TiFeCl6, sheet by revPBE => magnetization M 0.50 μB/atom
W2V2Se7Te [P3m1], using the Ta2W2Se7Te cell parameters by PBE+D3(BJ) => magnetization M 0.15 μB/atom
barium monoferrite (BaFe2S4) [I4/m], -2% uniaxial strain along [100] by PBE => magnetization M 0.00 μB/atom
CdCo2GeO5 [P4/nmm] by r²SCAN => magnetization M 0.00 μB/atom
TiVHfO6 [P3m1], pressure: 10 GPa by LDA => magnetization M 0.11 μB/atom
NiPtCoMn [Pmm2], under biaxial strain of +0.5% in the (100) plane by LDA => magnetization M 1.42 μB/atom
D023 MnPd3 [I4/mmm] by LAK => magnetization M 1.26 μB/atom
Co3Pt2Cu3 [P-4m2], +2.25% uniaxial strain along [001] by PBEsol => magnetization M 0.74 μB/atom
TiFe6Si6 [Cmmm] by PBE (remark: doubtful) => magnetization M 0.00 μB/atom
TaCr3Na2O8 [R-3m] by PBE+U => magnetization M 0.64 μB/atom
SnCoNa2O4 [C2/m], under biaxial strain of +2% in the (001) plane by HSE06 => magnetization M 0.38 μB/atom
CrSe2, sheet, +4% uniaxial strain in its plane, at right angles to a shortest lattice vector by r²SCAN => magnetization M 0.76 μB/atom
Cu2AuTi [P4/mmm] by PBE => magnetization M 0.14 μB/atom
beta-titanium tribromide [P63/mcm], under biaxial strain of +3.6% in the (0001) plane by PBE+D3(BJ) => magnetization M 0.06 μB/atom
Al2Cr2CdO7 [C2/c] by r²SCAN => magnetization M 0.50 μB/atom
BiVTe4 [P2/m], -3.6% biaxial strain in the (001) plane, other dimensions held by PBE => magnetization M 0.15 μB/atom
TaMn3Na2O8 [R-3m] by PBEsol (remark: not the ground state) => magnetization M 0.86 μB/atom
Al2AgCo [P4/mmm], under biaxial strain of -1.2% in the (001) plane by PBE => magnetization M 0.12 μB/atom
Co3Mo2Si [P63/mmc] by PBE => magnetization M 0.00 μB/atom
lithium iron phosphate (LiFePO4) [R-3] by PBE (remark: not the ground state) => magnetization M 0.00 μB/atom; vs experimental value: LiFePO4 (orthorhombic olivine, Pnma): saturation moment per atom = 0.6286 μB (single crystal, in a saturating field, 5 K, pulsed-field magnetization)
Cu4Ni3 [C2/m] by LDA => magnetization M 0.00 μB/atom
Mn2Ti Laves phase by PBEsol => magnetization M 0.03 μB/atom
VMnAsP [P3m1] by PBEsol => magnetization M 0.40 μB/atom
ReMoTe4 [P-6m2], pressure: 0.5 GPa by rVV10 => magnetization M 0.09 μB/atom
orthorhombic calcium manganite, magnetic ordering: ferromagnetic by PBE => magnetization M 0.60 μB/atom
NiCoFe [Imm2], under biaxial strain of +1% in the (001) plane by LDA => magnetization M 1.59 μB/atom; vs experimental value: unstrained Fe0.3333Co0.3333Ni0.3333 (alloy, Fm-3m): saturation moment per atom = 1.7 μB (5 K, SQUID magnetometry)
MnRu2Ba3O9 [P63/mmc] by PBE+U => magnetization M 0.00 μB/atom
NiRb6O4 [P63mc] by r²SCAN => magnetization M 0.18 μB/atom
NiFe2 [P-3m1] by PBE => magnetization M 1.95 μB/atom
NiCoFe6 [Amm2] by PBEsol => magnetization M 2.14 μB/atom
L12 FePd3 [Pm-3m] by r²SCAN => magnetization M 1.12 μB/atom; vs experimental value: saturation moment per atom = 1 μB (Cu3Au type, approximate value)
FeCr3O7 [R-3] by PBE+U => magnetization M 0.18 μB/atom